Simulation summary

With PET-MAD-S 1.6 (machine-learned potential), we obtain for ordered In₀.₅Ga₀.₅Sb (#156) an elastic tensor component C44 of 20.37 GPa, a Voigt-Reuss-Hill Poisson ratio ν_VRH of 0.267, an estimated Vickers hardness (empirical correlation) of 3.695 GPa, a polycrystalline longitudinal sound velocity of 3.723 km s⁻¹, a S-wave velocity of the polycrystalline material of 2.099 km s⁻¹ and a Debye characteristic temperature from elastic data of 219.0 K. Calculations on Cl1 Cs1 I2 Sn1 (#47) (-1.5% [010] uniaxial strain, lateral dimensions fixed) with PBE+D3(BJ) yield an electron effective mass of 0.84 m0. In the lab, TiCo2 (Fd-3m) shows a volume of 12.55 Å³/atom (diffraction). Calculations on C15 TiCo₂ with revTPSS yield an atomic volume of 11.7 Å3/atom. Calculations on Hf1 N2 O1 Si1 (#4) with MACE-MPA-0 (machine-learned potential) yield a heat of formation of -1.87 eV per atom.